Calculated properties

Formula; Space group; System; Method; Theoretical bandgap energy [eV]; observed
Sc5Rh6Ga; Immm; (001) surface, 20.0 Å film; HSE06; 0.00; -
Rh3Co4Ti; #25; -; PBEsol+DMFT; 0.00; -
Ba2SeH2; #164; (10-11) slab, 10.4 Å film; PBEsol; 2.01; -
MgZnGaPN4; #7; -; HSE06; 3.91; -
cobalt phosphosulphide (CoPS); #14; (010) slab, 10.7 Å film; HSE06; 1.02; bulk CoPS (pyrite-type derivative, tetragonal): band gap = 0.4 eV (298 K)
CuP2BiSe6; #148; atomically thin sheet, 2 layers; HSE06+D3; 2.24; bulk CuP2BiSe6 (P-31c): band gap = 1.2 eV (powder, 295 K, diffuse reflectance)
AsP; #166; atomically thin sheet, 3 layers; HSEsol; 0.00; bulk P0.5As0.5 (alloy, Cmce): band gap = 0.26 eV (absorption edge from polarised infrared reflection)
CoSeS; P3m1; -; HSE06; 0.00; -